DFT results

A neutral gallium vacancy (VGa) in chalcopyrite CGSe [I4̄2d, No. 122] (32-atom cell, from the pure elements) was studied in DFT (LDA) (remark: doubtful: it includes the strain energy of another functional's geometry), where its formation energy E_f equals 2.85 eV.
A neutral aluminum vacancy (VAl) (next to 1 As and 3 Sb) in Al₂Ga₂AsPSb₂ [Pm, No. 6] (32-atom cell, from the pure elements) was studied in DFT (PBEsol) (remark: doubtful: it includes the strain energy of another functional's geometry), where its formation energy E_f equals 1.86 eV.
the HfZr₅N₆(1 0 0) surface [C2/m, No. 12] (6.9 Å film) was studied in DFT (r2SCAN) (remark: doubtful: it includes the strain energy of another functional's geometry), where its E_surf equals 1.60 J m-2.
Within DFT (r2SCAN), a lead substitutional on gallium (PbGa) in K₂NaGaAs₂ [C2/c, No. 15] (1 in 4) is found to have a substitution energy of 1.29 eV.
Neutral gallium on the aluminum site (GaAl) (site 2 of 2) in Ga₂Al₃P₅ [Imm2, No. 44] (30-atom cell, from the pure elements) was studied in SCAN (remark: doubtful: it includes the strain energy of another functional's geometry), where its formation energy E_f equals 0.61 eV.
Within DFT (PBEsol), the pyrite-type zinc diselenide(1 1 0) surface (4.4 Å film) is found to have an E_surf of 0.35 J m-2.
SrLa3Si8 [C222] was studied in DFT (PBEsol) (remark: doubtful: it includes the strain energy of another functional's geometry), where its E_mix (ref. SrSi₂ and LaSi₂, both I41/amd) equals 2.287 meV/atom.
Ti₂Ni₂AlSb [R3m, No. 160] was studied in hybrid DFT (HSE06), where its computed widest band gap in the vicinity of the Fermi level equals 0.882 eV and its computed highest occupied to lowest unoccupied eigenvalue gap equals 0.882 eV.
Within DFT (PBEsol), a (0001) surface slab of TaCo₃ (about 10 Å thick) is found to have a lattice parameter a of 5.089 Å, a mean nearest-neighbour (NN) spacing of 2.483 Å and a distance between the outermost atomic planes of 8.240 Å.
Within hybrid DFT (HSE06), the (11-20) surface of B2AsSb [R3m] (7.0 Å film) is found to have a computed bandgap of 1.01 eV.
The (11-20) surface of NbMoN2 [P-6m2] (4.3 Å film) was studied in DFT (r2SCAN), where its E_surf equals 2.57 J m-2.
Within MS2, the (1 1 0) face of chernovite (yttrium orthoarsenate) (10.0 Å film) is found to have a conduction band minimum below the vacuum level of 3.76 eV.
Within DFT (PBEsol), the LaSbTe(1 0 0) surface [P4/nmm, No. 129] (11.1 Å film) is found to have a D(E) averaged from about 0.2 eV below to about 0.2 eV above EF of 0.476 states/eV per atom.
Within DFT (PBEsol), the (0 0 1) face of WC (tungsten monocarbide) [Cmcm, No. 63] (5.9 Å film) is found to have a mean nearest-neighbour (NN) spacing of 2.012 Å, a vertical distance between the film's topmost and bottommost nuclei of 4.380 Å and a shortest interatomic contact of 1.964 Å.
Sn₄S₅Se₃ [Pm, No. 6] was studied in PET-OMAD-S+D3(BJ) (machine-learned potential), where its formation enthalpy equals -0.50 eV per atom.
Within DFT (PBEsol), WMo₃C₄ [Imm2, No. 44] (remark: without LO-TO splitting) is found to have an ω_max(Γ) of 739 cm^-1.
A neutral gallium vacancy (VGa) (3-fold site) in Ga₃AsN₂ [Cmc2₁, No. 36] (36-atom cell) was studied in DFT (LDA), where its computed widest band gap in the vicinity of the Fermi level equals 0.668 eV and its computed highest occupied to lowest unoccupied eigenvalue gap equals 0.056 eV.
Within DFT (PBE), Sr₂MoRuO₆ [I4/m, No. 87] is found to have a formation enthalpy of -2.16 eV per atom.
Within PBE+D3(BJ), 3R-tungsten(IV) selenide is found to have a lattice parameter a of 3.285 Å, a cell length c of 19.14 Å, a mass per unit volume of 9.514 g/cc, a mean nearest-neighbour (NN) spacing of 2.536 Å and a mean nearest-neighbour (NN) distance of selenium for a coordination number of 3 of 2.536 Å. In experiments on WSe2 (hexagonal, P63/mmc), the density is 9.2 g/cm³ (298 K).
Within hybrid DFT (HSE06), a neutral arsenic vacancy (VAs) (site 3 of 3) in Al₂PAs [P3m1, No. 156] (48-atom cell) is found to have a computed widest band gap in the vicinity of the Fermi level of 0.673 eV and a computed highest occupied to lowest unoccupied eigenvalue gap of 0.000 eV.
Within PBE+D3(BJ), ZrTiSe₄ [P2/m, No. 10] is found to have an atomic volume of 22.2 Å³/atom. Experimentally, it has a volume of 23.13 Å³/atom (diffraction).
Within rigid-ion Morse (force field), BaSr₂O₃ [P3̄m1, No. 164] is found to have an atomic volume of 18.2 Å³/atom.
The (10-10) surface of 4H-SiC [P63mc] (10.7 Å film, hydrogen-capped) was studied in DFT (PBEsol), where its conduction band minimum below the vacuum level equals 2.51 eV.
Within MS2, the (010) surface of AlGaPAs [Pmc21] (20.4 Å film) (remark: doubtful: it includes the strain energy of another functional's geometry) is found to have an E_surf of 0.68 J m-2.
Cd substituting for In (site 1 of 2) in In2GaAlN4 [I-4] (1 in 8) was studied in DFT (PBE) (remark: doubtful), where its net spin magnetization integrated over the cell equals 0.991 μB.
YScInN₃ [Imm2, No. 44] was studied in DFT (PBEsol), where its lattice parameter a equals 3.310 Å, its lattice parameter b equals 4.694 Å and its cell length c equals 9.823 Å.
Within LDA+SOC, a freestanding sheet of orthorhombic germanium(II) sulfide (2 layers) is found to have a conduction band minimum below the vacuum level of 3.77 eV. When GeS (Pnma) is measured, the electron affinity is 4.11 eV (photoemission ionisation energy minus band gap).
GaAs (gallium monoarsenide) [P3m1, No. 156] was studied in DFT (PBE), where its lattice parameter a equals 4.066 Å and its cell length c equals 6.693 Å.
the rock salt titanium(IV) carbide(0 0 1) surface (10.7 Å film) was studied in r²SCAN+rVV10, where its E_vac − EF equals 4.70 eV. In the lab, it shows a work function of 3.8 eV ((001) face, experiment quoted from Oshima et al.).
The (1 0 0) face of RhTe₂ (rhodium ditelluride) [Pnnm, No. 58] (5.4 Å film) was studied in DFT (PBE), where its D(E) averaged from about 0.2 eV below to about 0.2 eV above EF equals 0.776 states/eV per atom.
Al₅InAs₃P₃ [P1, No. 1] was studied in DFT (PBEsol), where its mass per unit volume equals 3.507 g/cc, its mean nearest-neighbour (NN) spacing equals 2.404 Å, its lattice parameter a equals 6.897 Å, its lattice parameter b equals 6.902 Å, its cell length c equals 6.907 Å and its mean nearest-neighbour (NN) distance of phosphorus for a coordination number of 4 equals 2.406 Å.
A neutral phosphorus vacancy (VP) (site 3 of 4) in Ga₃Al₂P₄As [Cm, No. 8] (30-atom cell) was studied in DFT (PBEsol), where its net spin magnetization integrated over the cell equals 0.996 μB and its maximum local spin moment equals 0.138 μB.